formula  space group  system  method  remark  result  expt.
Ta2Si4O13  P321  -  r2SCAN meta-GGA  -  highest zone-centre vibrational wavenumber excluding the longitudinal-optical (LO) shift 1206 cm^-1; fraction of the full-spectrum IR intensity in the strongest line between 770 and 1250 cm⁻¹ 30 %; maximum IR mode intensity (770–1250 cm⁻¹) 6101 km/mol per formula unit; ΣI_IR/V (770–1250 cm⁻¹) 51.97 km/mol per Å³  -
IrLaNdO6Rh  P2_1, monoclinic  -  r2SCAN meta-GGA  -  mass density 8.98 g cm⁻³; ΔE vs. competing phases 33 meV per atom  -
O8SrTe3  P4_2/m, tetragonal  -  r2SCAN+rVV10  -  average volume per atom 13 Å3/atom  volume 13.15 Å³/atom (295 K, diffraction)
HfNiO3  R3c, rhombohedral  -  r2SCAN+U  -  lowest optical phonon frequency at Γ 144 cm^-1  -
Al7Mg5O16  P2/m, monoclinic  -  r2SCAN meta-GGA  the magnetic order is undecided  largest local moment 0.14 Bohr magnetons; volume magnetization μ0M 0.04 T; magnitude of the spin polarization at the Fermi level 99 %  -
La2AgSi3  P-6m2  -  DFT-LDA  -  bulk modulus 92 GPa  -
MnFe3(PO4)4  Pc  -  r2SCAN+U  -  ΔHf -2.2 eV per atom  -
Al2Ga3In3Mg8N16Sr4  Pm, monoclinic  -  HSE06 hybrid DFT  -  calculated min. direct gap 2.57 eV  -
ClH2O6P2Rb2Sc  P-3m1, trigonal  -  r2SCAN meta-GGA  -  average volume per atom 17 Å3/atom  -
CaCs2H4  I4/mmm, tetragonal  -  Meep, on r2SCAN with the gap of HSE06  -  wire-grid PER at 193 nm 15.8 dB; transmission of the wire grid at 193 nm 36 %  -
As2SiSn  R3m, rhombohedral  -  r2SCAN+rVV10  -  G 22 GPa; Young's modulus of elasticity 55 GPa  -
zirconium triselenide (ZrSe3)  P2_1/m, monoclinic  -  G0W0@r2SCAN, with spin-orbit coupling where it matters, averaged at 300 K, over all directions  -  avg. mh* at the G0W0 level 0.64 m₀  -
NNa2  Fmmm, orthorhombic  -  rev-vdW-DF2  -  ΔHf 0.0 eV per atom  -
Cl4S2SnZn2  P-4m2, tetragonal  gap: HSE06, wavelength: 299, thickness: 500  an independent-particle absorption spectrum (r2SCAN+rVV10, shifted to HSE06's gap)  -  calculated offset of the absorption edge above Eg 0.26 eV; n at 299 nm 2.33; birefringence (λ = 299 nm) 0.215  -
silver metavanadate (AgVO3)  R3c, rhombohedral  -  Meep, on r2SCAN+U with the gap of HSE06  -  wire-grid PER at 248 nm 15.4 dB; transmission of the wire grid at 248 nm 59 %  -
Cs3K2SnP3  P21/c  -  HSE06 hybrid DFT  -  calculated energy gap 1.6 eV  -
Cs3AsTe3  P21/m  -  r2SCAN+rVV10  -  average volume per atom 43 Å3/atom  -
Li5Nb4O25SiTaTi4  P1, triclinic  nonmagnetic calculation  r2SCAN meta-GGA  -  ΔHf -2.9 eV per atom  -
rhombohedral germanium telluride  -  -  Boltzmann equation in r2SCAN+rVV10  -  wave-like tunneling fraction of the lattice thermal conductivity at 300 K from the Boltzmann transport equation with r2SCAN 1.92 %; max-to-min anisotropy ratio of the phonon thermal conductivity at 300 K from r²SCAN BTE calculations 1.66; smallest eigenvalue of the κL tensor at 300 K (r2SCAN-BTE) 2.77 W/(m·K); average phonon linewidth-to-frequency ratio at 300 K from the Boltzmann transport equation with r2SCAN 1.54 %; direction-averaged lattice thermal conductivity κL at 300 K from dispersion-corrected r2SCAN 3.99 W/(m·K)  thermal conductivity 5.9 W/(m K)
Al7N5O3  R3m, rhombohedral  -  DD-RSH-CAM  -  calculated DD-RSH-CAM minimum direct gap minus fundamental gap 0.04 eV  -
Hf3NSc  Pmn2_1, orthorhombic  (211)-oriented surface  r2SCAN meta-GGA  -  γ_surf 1.9 J/m^2  -
Ge2Lu3Si2  Immm, orthorhombic  -  r2SCAN meta-GGA  -  average volume per atom 20 Å3/atom  -
Ca2Pd4Sn3  Cmce, orthorhombic  -  r2SCAN meta-GGA  -  mass density 7.67 g cm⁻³; ΔE vs. competing phases 12 meV per atom; E_coh 4.11 eV per atom; DOS(EF) 0.39 per eV per atom  -
GdLuO3  R-3, rhombohedral  -  HSE06 hybrid DFT  -  magnetic moment 0.0 μB per atom  -
CsHgS2ScSe  Cmcm, orthorhombic  -  HSEsol  -  calculated energy gap 2.5 eV  -
B7INi3O13  R3c, rhombohedral  -  r2SCAN+U  -  ΔHf -2.3 eV per atom  -
PbZr2O2  I4/mmm  -  r2SCAN meta-GGA  -  mass density 8.59 g cm⁻³; ΔE vs. competing phases 106 meV per atom; E_coh 6.24 eV per atom; DOS(EF) 0.48 per eV per atom  -
Br5Ga3O  P-1, triclinic  -  HSE06 hybrid DFT  -  calculated energy gap 4.1 eV  -
Co2GaTa  Fm-3m, cubic  -  r2SCAN meta-GGA  -  largest local moment 1.16 Bohr magnetons; volume magnetization μ0M 0.45 T; magnitude of the spin polarization at the Fermi level 100 %; energy gain of the FM state over the most stable alternative spin configuration 130 meV per magnetic atom  -
Cd3STe2  P31m, trigonal  (10-10)-oriented surface  r2SCAN meta-GGA  -  ionization potential (IP) 5.6 eV  -
CdGa2GeN4  Pmn2_1, orthorhombic  -  r2SCAN+rVV10  -  calculated energy gap 1.8 eV  -
Cs2Li2HfO4  C2/m  -  HSE06 hybrid DFT  -  calculated min. direct gap 4.83 eV; calculated energy gap including spin-orbit interaction 4.77 eV; mass density 4.98 g cm⁻³; ΔE vs. competing phases 18 meV per atom  -